Computed values

Compound & Symmetry & System & Theory & Remark & Result & lab value \\
\hline
CsP$_2$TlZn$_2$ & P-3m1 & - & LDA & doubtful: the gap is so narrow that the bands may be inverted & directional harmonic mean hole mass ⟨1/m$_h$*⟩⁻¹ 0.366 m₀ & - \\
infinite-layer GdNiO$_2$ & - & at p = 8 GPa & PBEsol+U & - & average DOS within approximately ±0.2 eV of the Fermi level 0.306 states/eV per atom; mean Fermi velocity ⟨v$_F$⟩ 5.083 10⁵ m/s; electron spin polarization in an energy window around E$_F$ 15.01 %; maximum local spin moment 6.876 Bohr magnetons & - \\
Zn2Ge2PAs3 & P1 & +1% uniaxial strain along [100] & r2SCAN & - & elastic strain energy 0.749 meV per atom; stress along the uniaxial loading direction (positive for tension) 1.125 GPa & - \\
Ga$_2$InLa$_3$Rh$_2$ & Amm2 & - & BEEF-vdW & - & atomic volume 25 Å^3/atom & - \\
P$_4$Sc$_5$Se & Immm & with the lattice vectors of Sc$_5$As$_4$Se & r2SCAN & - & average DOS within approximately ±0.2 eV of the Fermi level 0.203 states/eV per atom & - \\
Ag$_6$O$_7$Si$_2$ & P2/c & under uniaxial strain of +1.5% in the [010] direction & PBEsol & - & energy at which optical absorption first reaches 10 per micrometre 1.713 eV; reflectance (589 nm) 22.05 %; n at 589 nm 2.598; extinction coefficient at 589 nm 0.622; n at 193 nm 1.872; extinction coefficient at 193 nm 0.988 & - \\
orthorhombic O$_3$SrZr & Pnma & under uniaxial strain of +2.4% in the [100] direction & r2SCAN & - & atomic volume 14 Å^3/atom & unstrained O3SrZr (Pnma): volume 13.79 Å³/atom (diffraction) \\
Zr2N2Te & Immm & +2% biaxial strain in the (001) plane & SOGGA11 & - & optical transition energy (median) 3.901 eV; elastic strain energy 9.845 meV per atom; mean in-plane stress (negative in compression) 4.177 GPa & - \\
ordered GaAs$_{0.5}$Sb$_{0.5}$ & P3m1 & - & PBEsol & - & atomic volume 26 Å^3/atom & - \\
Sr4Sc2C & I41/amd & - & SevenNet-l3i5 (machine-learned potential) & - & bulk elastic modulus 27 GPa & - \\
MoPt2 & P6/mmm & - & MACE-MPA-0 (machine-learned potential) & - & atomic volume 16 Å^3/atom & MoPt2 (Immm): volume 15.06 Å³/atom (diffraction) \\
Al$_8$Fe$_4$La & I4/mmm & -0.75% equibiaxial strain in (001) & PBEsol+DMFT & - & largest lasting magnetic moment of any d shell in the paramagnetic regime 1.044 Bohr magnetons; maximum equal-time d-shell moment 1.950 Bohr magnetons; ratio of the quasiparticle effective mass to the band mass 2.665 & - \\